formula & symmetry & case & observed & theory & remark & result \\
\hline
Sn5S6 (33-1) & C2/m & - & - & r²SCAN+rVV10 & - & E_surf 0.3 J/m² \\
β-bismuth tetratitanate & - & - & - & r2SCAN & - & theoretical minimum vertical gap between the valence and conduction bands 2.92 eV \\
HfZrS6 & Pm & - & - & r²SCAN+D4 & - & bulk modulus K 40 GPa \\
NaBa4Al2B8O18Cl3 (100) & P42nm & - & - & r2SCAN & - & E_surf 0.9 J/m² \\
LaMgRu & C2/m & - & - & r2SCAN & - & formation energy per atom -0.2 eV atom⁻¹ \\
PrIrBr & P-3m1 & - & - & r²SCAN+D4 & - & bulk modulus K 39 GPa \\
distorted perovskite strontium hafnium sulfide & - & - & - & r2SCAN & - & formation energy per atom -2.1 eV atom⁻¹ \\
PdSiSe3 & C2/m & - & - & r²SCAN+rVV10 & - & average volume per atom 24 A^3/atom \\
BaAg & Pnma & - & volume = 35.86 Å³/atom (diffraction) & r2SCAN & - & average volume per atom 36 A^3/atom \\
Sc3S2 (20-23) & P63mc & - & - & r²SCAN+rVV10 & - & E_surf 1.2 J/m² \\
MoP (molybdenum phosphide) & P-6m2 & - & volume = 14.35 Å³/atom (diffraction) & r²SCAN+rVV10 & - & average volume per atom 14 A^3/atom \\
Ag2MgGeO4 & I-4 & interstitial H & - & the study of a defect (r²SCAN, against HSE06's band edges) & - & defect formation energy at mid-gap under the most favorable growth conditions 0.76 eV \\
ordered Hg0.5Cd0.5O & C2/m & - & - & HSE06 with spin-orbit coupling where it matters, over all directions & - & effective mass of electrons 0.36 m_e \\
Pd6Al & R-3m & - & - & r²SCAN+rVV10 & - & ρ 10.80 g/cm^3; E_hull (compound itself excluded from the hull) 80 meV per atom; cohesive energy per atom 4.66 eV atom⁻¹; total density of states (TDOS) at E_F 0.77 per eV per atom \\
C6H12O8·H2O & C2/c & - & - & r²SCAN+rVV10 & - & theoretical E_gap 5.3 eV \\
LiTbCu2P2 & P-3m1 & - & - & r2SCAN & - & ρ 6.55 g/cm^3; E_hull (compound itself excluded from the hull) -38 meV per atom; total density of states (TDOS) at E_F 0.06 per eV per atom \\
wurtzite-derived zinc titanium nitride (110) & - & - & - & r2SCAN & may be polar & E_surf 1.8 J/m² \\
In2SnSe & I-42d & - & - & the study of doping limits (r²SCAN+rVV10, against HSE06's band edges) & - & p-type doping limit relative to the valence band maximum 0.12 eV \\
Bi2In3GaSe9 (101) & P21/m & - & - & r²SCAN+rVV10 & - & ionisation energy 5.1 eV \\
BiCd2AlO6 & R3 & - & - & r2SCAN & - & shear modulus of elasticity 51 GPa; elastic modulus 138 GPa \\
Zr2V3Ru & P63/mmc & - & - & r2SCAN & - & formation energy per atom -0.3 eV atom⁻¹ \\
PbMg40Zn7N32 (011) & Imm2 & - & - & r2SCAN & may be polar & E_surf 1.4 J/m² \\
K(HF)(H2PO4) & P21/c & - & - & r2SCAN & - & ρ 2.20 g/cm^3; E_hull (compound itself excluded from the hull) -4 meV per atom; cohesive energy per atom 4.27 eV atom⁻¹ \\
FePd6 & R-3m & - & - & r2SCAN & - & formation energy per atom 0.0 eV atom⁻¹ \\
Hf3Sn2 (211) & P4/mbm & - & - & r2SCAN & - & vacuum work function 4.1 eV \\
ordered Tl3Te1.5S0.5 (001) & C2/m & - & - & r2SCAN & - & E_surf 0.1 J/m² \\
La3AlO6 & R-3 & - & - & r2SCAN & - & average volume per atom 15 A^3/atom \\
RbCdGeAs2 & P-1 & - & volume = 27.30 Å³/atom (173 K, diffraction) & r2SCAN & - & average volume per atom 28 A^3/atom \\
Ta4WSi3 & I4/mcm & - & - & r2SCAN & - & net spin moment 0.0 Bohr magnetons per atom \\
2H-tungsten disulfide & P63/mmc & Tc_W center & - & r²SCAN+rVV10, against HSE06's band edges & - & donor level below the CBM 0.70 eV; min(E_T − E_V, E_C − E_T) for the deepest defect level 0.70 eV \\
CaPtGe (101) & Pnma & - & - & RPBE & - & RPBE E_ads(O2, molecular) -2.67 eV \\
ScPd2 (131) & Fddd & - & - & r2SCAN & - & r2SCAN energy change on adsorption of N2 without dissociation -0.41 eV \\